Simulation summary

PBEsol predicts that BaYTe2 (space group R-3m) has a density of electronic states g(E) within roughly 0.2 eV on either side of the Fermi level of 0.445 states/eV per atom, a Fermi velocity averaged over the Fermi surface of 5.842 10⁵ m/s, a Hill-averaged shear modulus G_H of 25.65 GPa, an isotropic Young's modulus in the Voigt–Reuss–Hill (VRH) scheme of 65.34 GPa, an elastic modulus C11 of 78.61 GPa and an elastic modulus C12 of 23.40 GPa. r²SCAN predicts that gamma-titanium monoaluminide has a density of electronic states g(E) within roughly 0.2 eV on either side of the Fermi level of 0.806 states/eV per atom and a Fermi velocity averaged over the Fermi surface of 4.044 10⁵ m/s. HSE06 predicts that NbAu3 (space group P4/mmm) has a density of electronic states g(E) within roughly 0.2 eV on either side of the Fermi level of 0.423 states/eV per atom and a Fermi velocity averaged over the Fermi surface of 8.311 10⁵ m/s. SG4 gives Cu2GeS3 (space group Imm2) a density of electronic states g(E) within roughly 0.2 eV on either side of the Fermi level of 0.087 states/eV per atom. PBEsol+SOC predicts that cubic Lu3SnC (space group Pm-3m) has a density of electronic states g(E) within roughly 0.2 eV on either side of the Fermi level of 0.407 states/eV per atom. PBEsol predicts that cubic TaZrWMo (space group F-43m) has a density of electronic states g(E) within roughly 0.2 eV on either side of the Fermi level of 1.133 states/eV per atom, a Fermi velocity averaged over the Fermi surface of 5.516 10⁵ m/s, a Hill-averaged shear modulus G_H of 54.83 GPa, an isotropic Young's modulus in the Voigt–Reuss–Hill (VRH) scheme of 151.3 GPa, an elastic modulus C11 of 304.0 GPa and an elastic modulus C12 of 163.3 GPa. PBEsol gives tetragonal TaIr (space group P4/mmm) a density of electronic states g(E) within roughly 0.2 eV on either side of the Fermi level of 0.720 states/eV per atom, a Fermi velocity averaged over the Fermi surface of 6.494 10⁵ m/s, a Hill-averaged shear modulus G_H of 121.3 GPa, an isotropic Young's modulus in the Voigt–Reuss–Hill (VRH) scheme of 320.5 GPa, an elastic modulus C11 of 491.0 GPa and an elastic modulus C12 of 167.1 GPa. HISS+SOC predicts that D022 TaAl3 (space group I4/mmm) (+2% biaxial strain in the (001) plane, other dimensions held) has a density of electronic states g(E) within roughly 0.2 eV on either side of the Fermi level of 0.103 states/eV per atom, an E(ε) − E(0) of 14.20 meV atom⁻¹ and an average of the two in-plane principal stresses (tension taken as positive) of 6.979 GPa. PBEsol predicts that tetragonal V5Mo2 (space group I4/mmm) (lattice parameters set to Ta5Mo2 values) has a density of electronic states g(E) within roughly 0.2 eV on either side of the Fermi level of 1.657 states/eV per atom. MVS gives cubic Co2FeAl (space group Fm-3m) (ε_[001] = -3.6%, uniaxial) a density of electronic states g(E) within roughly 0.2 eV on either side of the Fermi level of 0.480 states/eV per atom, a Fermi velocity averaged over the Fermi surface of 4.491 10⁵ m/s, a degree of spin polarisation around E_F of -30.83 % and a largest atomic spin magnetic moment of 2.969 μB. As measured, CoFe0.5Al0.5 (Pm-3m) has an ordered moment of 2.68 μB (film, 10 nm, for Fe, 300 K, XMCD sum rules). PBEsol gives tetragonal HfTaCu (space group P4/mmm) a density of electronic states g(E) within roughly 0.2 eV on either side of the Fermi level of 0.988 states/eV per atom, a Hill-averaged shear modulus G_H of 36.06 GPa, an isotropic Young's modulus in the Voigt–Reuss–Hill (VRH) scheme of 100.7 GPa, an elastic modulus C11 of 188.5 GPa, an elastic modulus C12 of 146.9 GPa and an elastic modulus C13 of 152.2 GPa. r²SCAN+D3(BJ)-ATM predicts that orthorhombic MgCuAl (space group Imma) (10 GPa) has a density of electronic states g(E) within roughly 0.2 eV on either side of the Fermi level of 0.189 states/eV per atom.